Compound; Symmetry; Case; Method; Remark; Result; experiment
ordered YAl1.5In1.5N4; R-3m, rhombohedral; -; PBEsol; -; electron effective mass 0.43 mₑ; -
InSb3Se3Te3; -; sheet; PBE; doubtful; ionization potential 5.3 eV; -
MnSeO3; Pnma, orthorhombic; -; PBEsol; not the ground state; largest on-site spin moment 4.094 μ_B; ordered moment 4.64 μB (for Mn, 2.6 K, neutron powder diffraction)
NiAs-type ZrTe; P63/mmc; -; SevenNet-l3i5 (machine-learned potential); -; volume per atom 24 Å^3/atom; volume 22.75 Å³/atom (diffraction)
beta-Si3N4; -; (0001) slab, 4.4 Å film; LDA; -; conduction band minimum below the vacuum level 4.8 eV; Si3N4 (amorphous): electron affinity 2.1 eV
ordered LiTa0.5Nb0.5O3; R3, rhombohedral; -; PBE0@PBE; -; "calculated maximum gap around the Fermi energy 6.159 eV; calculated E_gap (HOMO-LUMO) 6.159 eV"; -
alpha-quartz SiO2; P3221; (0001) surface, 9.1 Å film; PBE; doubtful: it includes the strain energy of another functional's geometry; surface energy 2.3 J m-2; SiO2 (quartz, P3121): mean surface energy 0.78 J/m² (powder)
ordered Cd0.75Zn0.25S0.5Te0.5; Cmm2, orthorhombic; gold substituting for zinc (AuZn), 1 in 4; r2SCAN; -; ΔE_sub 2.2 eV; -
SnSb2Te4; -; Ga substituting for Sn in a sheet, 1 in 4; LDA; -; "unit cell dimension a 4.241 Å; vertical height h between the lowest and highest atoms 10.97 Å; mean distance between the dopant and its 6 nearest neighbours 2.971 Å; ΔA_atom/A_atom -1.059 %"; -
Ag4HfS4 (silver hafnium sulfide); I-42m, tetragonal; phosphorus substituting for sulfur (PS), 1 in 16; revPBE; -; "calculated maximum gap around the Fermi energy 1.165 eV; calculated E_gap (HOMO-LUMO) 0.000 eV"; -
InAlTe2; P-6m2; -; PBE+D3(BJ); -; "hole eff. mass (directional harmonic avg.) 0.227 mₑ; shear modulus (VRH average) 15.32 GPa; E_Hill 38.08 GPa; C11 60.87 GPa; C12 19.27 GPa; C13 11.14 GPa"; -
Ag2Na2Cl3Br; Pmm2; neutral Na-on-Ag antisite (next to 6 Cl), under +2.4% of biaxial strain in the (001) plane (on the ordered crystal's own axes), 32-atom cell, from the pure elements; LDA; doubtful: it includes the strain energy of another functional's geometry; E_f -3.1 eV; -
Pt5Au3; I4/mmm; -; EAM (force field); -; bulk modulus K 143 GPa; -
half-Heusler CoTiSb; F-43m, cubic; tin substituting for antimony (SnSb), 1 in 8; PBEsol; -; "unit cell dimension a 5.824 Å; mean distance between the dopant and its 4 nearest neighbours 2.546 Å; relative change in volume per atom 0.349 %"; -
ordered MoS1.75Se0.25; P3m1, trigonal; neutral molybdenum vacancy (VMo) (site 1 of 4), 48-atom cell, from the pure elements; SevenNet-0+D3(BJ) (machine-learned potential); -; E_f 5.9 eV; -
ordered In0.5Ga0.5Se; P-3m1, trigonal; sheet, 2 layers; HSE06@PBE; -; calculated band gap 1.7 eV; -
CrB-type NiZr; -; (001) slab, 10.2 Å film; SCAN; -; density of states within about 0.2 eV of the Fermi energy 0.772 states/eV per atom; -
4H(b)-TaSe2; -; sheet, 1 layer; PBE+D3(BJ); -; density of states within about 0.2 eV of the Fermi energy 0.609 states/eV per atom; -
Ti4HgPbC2 (titanium mercury lead carbide); P-6m2, hexagonal; gallium substituting for lead (GaPb), 1 in 4; r2SCAN; -; density of states within about 0.4 eV of the Fermi energy 0.440 states/eV per atom; -
C; Fd-3m; (110) surface, 6.3 Å film, hydrogen-capped; PBEsol; -; calculated direct band gap 2.272 eV; bulk C (diamond, Fd-3m): smallest direct gap 7.4 eV (single crystal, 300 K, type IIa, optical)
ordered CuIn0.5Al1.5; Fmm2, orthorhombic; (110) slab, 6.5 Å film; PBEsol; -; surface energy 1.1 J m-2; -
W3MoS8; Pmm2; neutral Mo-on-W antisite (site 1 of 3), 24-atom cell; HSE06; -; "calculated maximum gap around the Fermi energy 1.391 eV; calculated E_gap (HOMO-LUMO) 1.391 eV"; Mo0.25W0.75S2 (alloy, P63/mmc): optical gap 1.9 eV (1 layer, reflectance contrast at room temperature)
LiPS3; C2/m, monoclinic; (110) slab, 11.3 Å film; vdW-DF2; doubtful: it includes the strain energy of another functional's geometry; surface energy 0.3 J m-2; -
Ge5HfN8; Pm, monoclinic; sulfur substituting for nitrogen (SN) (site 1 of 8), 1 in 16; r2SCAN; doubtful: it includes the strain energy of another functional's geometry; ΔE_sub 2.4 eV; -